First-principles data

At the N12-SX level, the (010) surface of Cd2Zn3Se2Te3 (Cm) (4.3 Å film) shows an electron affinity χ of 2.82 eV. At the DFT-PBEsol level, the rhombohedral CsCeS₂ (112̄0) surface (R3̄m) (4.2 Å thick film) shows an electron affinity χ of 2.33 eV. According to DFT (LDA), the (11-20) surface of GaAl3PSb3 (R3m) (8.5 Å film) has an electron affinity χ of 4.23 eV. At the DFT-PBEsol level, the monoclinic InAlS₂ (100) surface (C2) (5.0 Å thick film) shows an electron affinity χ of 2.97 eV. At the DFT-HSE06 level, a Se_S center (next to 2 Cu and 2 Zr) in a sheet of Cu₂ZrS₃ (substitution level 1/18) shows an electron affinity χ of 4.47 eV. At the DFT-HSE06 level, the (001) surface of monoclinic CsSnCl3 (P21/c) (23.0 Å film) shows an electron affinity χ of 2.85 eV. Measurements on CsSnCl3 (Pm-3m) find an electron affinity of 3.47 eV (film, IPES aligned with DFT DOS). According to DFT-HSE06, a neutral O vacancy (site 5 of 5) in a sheet of B2S2O9 (52-atom cell) (remark: doubtful) has an electron affinity χ of 2.12 eV. According to TASK, the orthorhombic SrMgSi (100) surface (Pnma) (15.5 Å thick film) has an electron affinity χ of 3.72 eV. According to rVV10, a sheet of In3GaSe3S (Pm) (1 layer) (remark: doubtful) has an electron affinity χ of 4.70 eV. At the HISS level, the (100) surface of K2PdS2 (Immm) (10.8 Å film) shows an electron affinity χ of 2.05 eV. At the DFT (LDA) level, the orthorhombic AgHgSI (010) surface (P2₁2₁2₁) (7.6 Å thick film) shows an electron affinity χ of 4.29 eV. At the r²SCAN+rVV10 level, a sheet of Sn2InSbTe5 (P21) (2 layers) shows an electron affinity χ of 3.63 eV.